Co2PtPd (space group P4/mmm), Li substituting for Pd, 12.5% Li by PBEsol → near-Fermi-level density of states (DOS, window half-width ≈ 0.4 eV) 1.180 states/eV per atom, DOS spin polarization near EF -64.35 %, total magnetic moment per cell 34.73 μ_B, maximum local spin moment 1.921 μ_B
Bi1 C1 Pb1 Sc4 (space group No. 63) by N12 (remark: doubtful: it includes the strain energy of another functional's geometry) → mixing enthalpy with respect to I4/mmm Sc4CPb2 and I4/mmm Sc4CBi2 -8.156 meV atom⁻¹
Li4 Mo1 O5 (space group No. 2) by DD-PBE0 → theoretical width of the largest electronic gap close to EF 4.961 eV, theoretical HOMO-LUMO gap 4.961 eV
Na5BrI4 (space group I4/mmm) by r²SCAN+SOC → theoretical min. direct gap 4.046 eV
As2 Ga3 In1 N2 (space group No. 156) by PBEsol → bulk modulus 88 GPa
Cu2 La1 Mg1, thin film exposing the (10-10) face, ca. 8 Å thick, outermost copper exchanged for cobalt by r2SCAN → magnetic moment per atom 0.34 Bohr magnetons per atom
C2 Cu1 Sb1 Sc4 (space group No. 187), germanium-on-antimony substitution, 1 in every 4 substituted by optB88-vdW (remark: doubtful: it includes the strain energy of another functional's geometry) → ΔE_sub 0.25 eV
Pb2CdSnS4 (space group Pmm2) by r2SCAN → cell parameter a 4.067 Å, lattice parameter b 5.865 Å, c 8.222 Å
Au2 Mg1 Y1 (space group No. 194) by r²SCAN+SOC → near-Fermi-level density of states (DOS, window half-width ≈ 0.2 eV) 0.606 states/eV per atom
In3 Pd2 (space group No. 164), yttrium-on-palladium substitution, 1 in every 18 substituted by r²SCAN+D3(BJ)-ATM → ΔE_sub 1.97 eV
(11-20) C1 Ti2 surface (space group No. 164), 9.1 Å thin film by HSE06 → near-Fermi-level density of states (DOS, window half-width ≈ 0.2 eV) 0.478 states/eV per atom
Al2 P1 Sb1 (space group No. 160) by HSEsol → theoretical min. direct gap 1.198 eV
(110) Au5 Ti3 surface (space group No. 123), 12.0 Å thin film by HSE06 (remark: doubtful: it includes the strain energy of another functional's geometry) → surface energy σ 1.24 J m⁻²
Ni6TiSiGe3 (space group P-6m2) by r2SCAN → near-Fermi-level density of states (DOS, window half-width ≈ 0.4 eV) 0.563 states/eV per atom, mixing enthalpy with respect to P-6m2 Ni6TiGe4 and P-6m2 Ni6TiSi4 -18.12 meV atom⁻¹
Ge5 Se5 Sn2 Te2 (space group No. 44) by PBEsol → mean atomic volume 24.5 Å^3/atom
Mg5Au3 (space group P63/mcm), Li substituting for Mg (8-fold site), 1 in 20 by PET-MAD-S 1.6 (machine-learned potential) → ΔE_sub -0.02 eV
α-SnO (space group No. 129), lead-on-tin substitution, 1 in every 16 substituted by LDA (remark: doubtful: it includes the strain energy of another functional's geometry) → ΔE_sub 0.35 eV
Zn4SSe3 (space group P3m1), neutral Se vacancy (site 3 of 3), 32-atom cell, from the pure elements by r²SCAN+D3(BJ) → defect formation energy 4.01 eV
(110) Au4 Rh1 Y5 surface (space group No. 123), 9.9 Å thin film by PBEsol → workfunction 3.37 eV
(10-11) Ca1 Sb2 Zn2 surface (space group No. 164), 6.8 Å thin film by PET-MAD-S 1.6 (machine-learned potential) → surface energy σ 0.41 J m⁻²
Nb3 W4 (space group No. 166), neutral tungsten on the niobium site (next to 4 Nb and 4 W), 28-site supercell by PBEsol → near-Fermi-level density of states (DOS, window half-width ≈ 0.4 eV) 0.518 states/eV per atom
ZrSHBr (space group R3m), sheet, 1 layer by vdW-DF3-opt1 → theoretical min. direct gap 2.077 eV
La3 N6 W2 (space group No. 139) by r2SCAN → cell parameter a 3.998 Å, c 20.06 Å
(010) Al2 In3 P5 surface (space group No. 12), 5.6 Å thin film by HSE12+SOC → theoretical band-gap energy 0.00 eV [measured: Al2 In3 P5 (alloy, P63mc): band gap 2.23 eV (nanostructure, 300 K, photoluminescence)]